[DFT-PBE] half-Heusler TiCoSb, neutral titanium-site vacancy (V_Ti), relative to the pure elements, supercell of 24 atoms: formation energy = 3.7 eV
[DFT-PBE] CdSiAs2 (R3m), (11-20) surface, 8.3 Å film: electron affinity = 4.5 eV [measured: CdSiAs2 (chalcopyrite, I-42d): electron affinity = 3.85 eV]
[DFT (r2SCAN)] BaMn2P2 (I4/mmm), (101)-oriented surface, 10.8 Å thick layer: magnetization M = 0.9 μB per atom
[DFT (LDA)] Sc2AlN3 (Immm) (remark: doubtful: it includes the strain energy of another functional's geometry): E_f = -2.1 eV atom⁻¹
[DFT-PBE] Sc2CO (P-6m2), neutral scandium-site vacancy (V_Sc) (next to 2 C and 3 O), relative to the pure elements, supercell of 32 atoms: formation energy = 5.2 eV
[SCAN] LaOF (F-43m), (110) surface, 10.2 Å film (remark: doubtful: it includes the strain energy of another functional's geometry): E_surf = 0.9 J/m2
[DFT-PBE] wurtzite CdS (P6_3mc), ε_biaxial = -0.8%, strain plane (0001): unit cell dimension a = 4.167 Å, lattice constant c = 6.883 Å [measured: unstrained CdS (P63mc): a = 4.139, c = 6.719 Å (X-ray diffraction)]
[DFT-PBEsol] KTaO3 (P4/mmm), neutral oxygen-site vacancy (V_O) (site 1 of 2), referenced to the elemental phases, 30 atoms per supercell, biaxial ε_∥ = -1% in (001) (remark: doubtful: it includes the strain energy of another functional's geometry): formation energy = 6.2 eV
[DFT (r2SCAN)] In6Ga2Se6TeS, two-dimensional crystal: E_f = -0.6 eV atom⁻¹
[DFT-PBE] Ga2Al3As5 (Imm2), (100) surface, 4.1 Å film: nearest-neighbor distance averaged over all atoms = 2.419 Å, extent of the slab's atomic coordinates along the surface normal = 2.541 Å, smallest interatomic separation = 2.417 Å
[DFT (r2SCAN)] La5Sb3 (P6_3/mcm), neutral lanthanum-site vacancy (V_La) (8-fold site), 32-atom simulation cell: average outward movement of the atoms coordinating the defect site = 0.012 Å, maximum atomic displacement in the host lattice = 0.190 Å
[r2SCAN+D3(BJ)] SnZnTe2 (R3m), indium substitutional on zinc (In_Zn), 1 of 7 replaced: unit cell dimension a = 4.276 Å, lattice constant c = 25.30 Å, mean distance between the dopant and its 4 nearest neighbours = 2.800 Å, ΔV_atom/V_atom = 1.411 %
[DFT (r2SCAN)] Cd4S3Te (R-3m), (11-20) surface, 7.8 Å film: electron affinity = 4.6 eV
[DFT (r2SCAN)] SnO2 (P3_221): unit cell dimension a = 5.255 Å, lattice constant c = 6.245 Å, D_calc = 5.027 g cm⁻³, nearest-neighbor distance averaged over all atoms = 1.950 Å, smallest interatomic separation = 1.950 Å [measured: SnO2 (P42/mnm): density = 6.95 g/cm³ (298 K)]
[DFT-PBEsol] MgAlInTiN4 (P3m1): direction-averaged hole mass m_h (harmonic mean) = 0.582 m₀, Hill shear modulus = 61.96 GPa, Hill-averaged Young's modulus = 165.5 GPa, highest Γ-point phonon frequency of the simulation cell = 672.8 cm^-1, MgIn2TiN4–MgAl2TiN4 mixing energy (P-6m2 endmembers as reference) = 23.31 meV per atom, Poisson's ratio (Voigt–Reuss–Hill average) = 0.336
[DFT (r2SCAN)] Ga3Al3N5P (P3m1), sulfur substitutional on nitrogen (S_N) (site 3 of 5), 1 of 15 replaced: DOS near E_F (about ±0.4 eV) = 0.118 states/eV per atom